{"formula": "ordered SrMnSi₀.₅Ge₀.₅", "sg": "Pmm2", "xc": "PET-OMat-S (machine-learned potential)", "remark": "without LO-TO splitting", "highest-frequency Γ mode without LO–TO splitting [cm^-1]": 306}
{"formula": "CsCl-type LaHg", "sg": "Pm-3m", "case": "+3% biaxial strain in the (001) plane", "xc": "DFT (PBEsol)", "remark": "without LO-TO splitting", "highest-frequency Γ mode without LO–TO splitting [cm^-1]": 79}
{"formula": "IrCoNiSi₆", "sg": "I4mm", "xc": "PET-OMat-S (machine-learned potential)", "remark": "without LO-TO splitting", "highest-frequency Γ mode without LO–TO splitting [cm^-1]": 377}
{"formula": "InAlO₃", "sg": "P6₃/mmc", "xc": "DFT (PBEsol)", "remark": "without LO-TO splitting", "highest-frequency Γ mode without LO–TO splitting [cm^-1]": 760}
{"formula": "ordered Ta₀.₅Nb₀.₅Cl₄", "sg": "P422", "xc": "PET-OMat-S (machine-learned potential)", "remark": "without LO-TO splitting", "highest-frequency Γ mode without LO–TO splitting [cm^-1]": 343}
{"formula": "CuGaS2", "sg": "P4/mmm", "xc": "PBE+D3(BJ)", "remark": "without LO-TO splitting", "highest-frequency Γ mode without LO–TO splitting [cm^-1]": 330, "measured": "CuGaS2 (chalcopyrite, I-42d): highest zone-centre phonon 372 cm⁻¹ (Raman spectroscopy)"}
{"formula": "SrHfC₃N₆", "sg": "R3", "xc": "PET-OMAD-S (machine-learned potential)", "remark": "without LO-TO splitting", "highest-frequency Γ mode without LO–TO splitting [cm^-1]": 2060}
{"formula": "SrZrIn₃Sn₃", "sg": "P4mm", "xc": "SevenNet-0 (machine-learned potential)", "remark": "without LO-TO splitting", "highest-frequency Γ mode without LO–TO splitting [cm^-1]": 118}
{"formula": "CsAg₃O₂", "sg": "P3̄m1", "xc": "MACE-MPA-0 (machine-learned potential)", "remark": "without LO-TO splitting", "highest-frequency Γ mode without LO–TO splitting [cm^-1]": 491}
{"formula": "ordered Zn₀.₅Hg₀.₅Se₀.₅Te₀.₅", "sg": "R3m", "xc": "PBE+D3(BJ)", "remark": "without LO-TO splitting", "highest-frequency Γ mode without LO–TO splitting [cm^-1]": 199}
{"formula": "Sr₂SbCl", "sg": "P4/mmm", "xc": "SevenNet-l3i5 (machine-learned potential)", "remark": "without LO-TO splitting", "highest-frequency Γ mode without LO–TO splitting [cm^-1]": 185}
{"formula": "zirconium diselenide", "case": "2D sheet", "xc": "DFT (PBE)", "remark": "without LO-TO splitting", "highest-frequency Γ mode without LO–TO splitting [cm^-1]": 250}
{"formula": "ordered InGa₀.₅Al₀.₅S₃", "sg": "Cm", "xc": "SevenNet-0 (machine-learned potential)", "remark": "without LO-TO splitting", "highest-frequency Γ mode without LO–TO splitting [cm^-1]": 358}
{"formula": "hcp Au", "sg": "P63/mmc", "case": "+1% biaxial strain in the (11-20) plane", "xc": "EAM (force field)", "remark": "without LO-TO splitting", "highest-frequency Γ mode without LO–TO splitting [cm^-1]": 121}
{"formula": "GaBAs₂", "sg": "P4̄m2", "xc": "DFT (r2SCAN)", "remark": "without LO-TO splitting", "highest-frequency Γ mode without LO–TO splitting [cm^-1]": 615}
{"formula": "CaMg₂PBi", "sg": "P3m1", "xc": "DFT (PBEsol)", "remark": "without LO-TO splitting", "highest-frequency Γ mode without LO–TO splitting [cm^-1]": 292}
{"formula": "TiW", "sg": "Cmmm", "xc": "DFT (PBEsol)", "remark": "without LO-TO splitting", "highest-frequency Γ mode without LO–TO splitting [cm^-1]": 241}
{"formula": "ordered In₀.₅Al₀.₅As₀.₅Sb₀.₅", "sg": "Pmm2", "xc": "PET-OMat-S (machine-learned potential)", "remark": "without LO-TO splitting", "highest-frequency Γ mode without LO–TO splitting [cm^-1]": 313}
{"formula": "GeC₃O₈", "sg": "C2", "xc": "SevenNet-l3i5 (machine-learned potential)", "remark": "without LO-TO splitting", "highest-frequency Γ mode without LO–TO splitting [cm^-1]": 1178}
{"formula": "NbMoCo₄", "sg": "F4̄3m", "xc": "DFT (PBEsol)", "remark": "without LO-TO splitting", "highest-frequency Γ mode without LO–TO splitting [cm^-1]": 391}
{"formula": "ordered InP₀.₅As₀.₅", "sg": "P4̄m2", "case": "+0.75% (001) biaxial strain", "xc": "DFT-LDA", "remark": "without LO-TO splitting", "highest-frequency Γ mode without LO–TO splitting [cm^-1]": 300}
{"formula": "CoPd₂Fe", "sg": "Cm", "xc": "MACE-MPA-0 (machine-learned potential)", "remark": "without LO-TO splitting", "highest-frequency Γ mode without LO–TO splitting [cm^-1]": 219}
{"formula": "zinc telluride", "case": "+2.4% biaxial strain parallel to (001), zero out-of-plane strain", "xc": "PBE+D3(BJ)", "remark": "without LO-TO splitting", "highest-frequency Γ mode without LO–TO splitting [cm^-1]": 187, "measured": "unstrained ZnTe (zinc blende, F-43m): highest zone-centre phonon 177 cm⁻¹ (single crystal, 300 K, off-resonance Raman)"}
{"formula": "PbZrO₂Se", "sg": "P4/mmm", "case": "at a pressure of 2.5 GPa", "xc": "DFT (PBEsol)", "remark": "without LO-TO splitting", "highest-frequency Γ mode without LO–TO splitting [cm^-1]": 431}